DFT results

formula; space group; case; measured; method; result
InAl2; P-3m1; -1% biaxial strain in the (0001) plane; -; WC; volume per atom 19.5 Å3/atom
AlNi₄Y₂Si₃; P4̄m2; -; -; HSE06; calculated band-gap energy 0.00 eV
Pd₃Co; R3̄m; at 5 GPa; -; PBEsol+DMFT; "long-time d-shell moment in the paramagnet (maximum over sites) 1.808 Bohr magnetons; maximum instantaneous local moment of a d shell 2.027 Bohr magnetons; quasiparticle mass enhancement 3.202"
C6H8N3O5Re; P-1; at 4 GPa; C6H8N3O5Re (P-1) at ambient pressure: volume 10.56 Å³/atom (292 K, diffraction); r2SCAN+rVV10; volume per atom 8.6 Å3/atom